Calculations on kesterite-type CZTSe (-1% strain applied along the [001] axis) with PET-OMAD-S (machine-learned potential) yield an energy difference ΔE with respect to the unstrained lattice of 0.265 meV atom⁻¹ and a stress along the uniaxial loading direction (positive for tension) of -0.372 GPa.
Calculations on zirconium ditelluride in C2/m, monoclinic with LDA yield a mean density of states in a window of roughly ±0.2 eV centred on EF of 0.325 states/eV per atom.
With r²SCAN, we obtain for Ca3ZnAl3Sn2 in P-62m, hexagonal a formation enthalpy of -0.46 eV atom⁻¹.
With PBEsol+DMFT, we obtain for Pd4Ag3 in I4/mmm (on the lattice of Au4Ag3) a largest long-lived d-shell local moment in the paramagnetic state of 0.066 μB, a maximum short-time (τ = 0) d-shell moment of 0.634 μB and a m*/m_band of 1.119.
Calculations on LaLuAg2Cu2Zn6 in Imm2, orthorhombic with r2SCAN+D4 yield a calculated band gap of 0.00 eV.
With r²SCAN, we obtain for cadmium telluride in P6_3/mmc, hexagonal an atomic volume of 28.6 A^3/atom. In the lab, CdTe (F-43m) shows a volume of 34.01 Å³/atom (diffraction).
With HSEsol, we obtain for YAu in Cmcm, orthorhombic a mean density of states in a window of roughly ±0.2 eV centred on EF of 0.619 states/eV per atom and an average electron speed at the Fermi level of 4.103 10⁵ m/s.
With r²SCAN, we obtain for AlB4N5 in I-4, tetragonal (4 GPa) a lattice parameter along the a axis of 5.922 angstrom, a c-axis length of 3.779 angstrom, a crystal density of 3.515 g cm⁻³, an avg. NN distance rNN of 1.591 angstrom, a minimum first-shell coordination distance d_min of N of 1.561 angstrom and a longest center-to-vertex distance in the N coordination polyhedron of 1.614 angstrom.
With r²SCAN, we obtain for CuAg8 in I4/mmm, tetragonal a calculated band gap of 0.00 eV.
With HSE, we obtain for SrAgPtSi2 in I-4m2 an atomic volume of 19.1 A^3/atom.
Calculations on CaMg2CdO4 in Cmmm, orthorhombic ((001) plane strained biaxially by +3%) with vdW-DF2 yield an atomic volume of 13.3 A^3/atom.
With r2SCAN+SOC, we obtain for KCsLiVTe4 in I-4, tetragonal an atomic volume of 39.5 A^3/atom.